DFT results

At the GGA-PBEsol level, SnZn4Cu5 (#123) shows a volume per atom of 13 Å^3/atom.
According to PBEsol+D3, a neutral vacant Te site (Va_Te) (site 1 of 4) in AsTe2 (#4) (As-rich limit, 36-atom supercell) (remark: doubtful: it includes the strain energy of another functional's geometry) has an energy of formation of 1.5 eV.
According to r²SCAN, the (100) surface of BaAg2InSe4 (I-42m) (10.8 Å film) has a mean NN distance of 2.647 angstrom, a height difference between the highest and lowest nuclei in the film of 10.22 angstrom and a shortest interatomic distance d_min of 2.513 angstrom.
At the vdW-DF2 level, MgPt4Ni2Pd2 (Imm2) (remark: doubtful) shows an excess enthalpy over a mechanical mixture of I4/mmm MgPt4Pd4 and I4/mmm MgPt4Ni4 of 14.43 meV per atom.
According to HSE, a Mg-for-Be substitution (Mg_Be) in Sn2CdBeAs4 (#121) (site fraction 1/5) (remark: doubtful: it includes the strain energy of another functional's geometry) has a substitution energy of -0.3 eV.
According to r²SCAN+D3(BJ)+SOC, neutral interstitial He (He_i) in Ir2WV (#123) (32 atoms per supercell, pure elements as reference) (remark: doubtful: it includes the strain energy of another functional's geometry) has an energy of formation of 4.9 eV.
According to PBE0@PBE, an isolated sheet of 6H-lead(II) iodide (3 layers thick) has a theoretical minimum direct band gap of 3.730 eV. When PbI2 (R-3m) is measured, the band gap is 2.98 eV (film, 1 layer, scanning tunnelling spectroscopy).
At the mBEEF level, a (10-10)-oriented Al3AuLa3Si2 surface (#189) (d_slab = 12.5 Å) (remark: doubtful: it includes the strain energy of another functional's geometry) shows a surface energy of 0.8 J/m^2.
At the AM05 level, Sc3Mo4 (I4/mmm) (remark: doubtful: it includes the strain energy of another functional's geometry) shows a heat of formation of 0.0 eV per atom.
At the GGA-PBEsol level, SrBaPBr (#160) shows a minimum optical phonon frequency ω_min at the Γ point (imaginary modes negative) of 68.11 cm-1.
At the LDA level, a (100)-oriented Sn3AuBa surface (#107) (d_slab = 10.0 Å) (remark: doubtful: it includes the strain energy of another functional's geometry) shows a surface energy of 0.7 J/m^2.
At the LDA level, a neutral Cl vacancy in RbLi2InCl6 (R-3) (30-atom cell, from the pure elements) (remark: doubtful: it includes the strain energy of another functional's geometry) shows an energy of formation of 3.4 eV.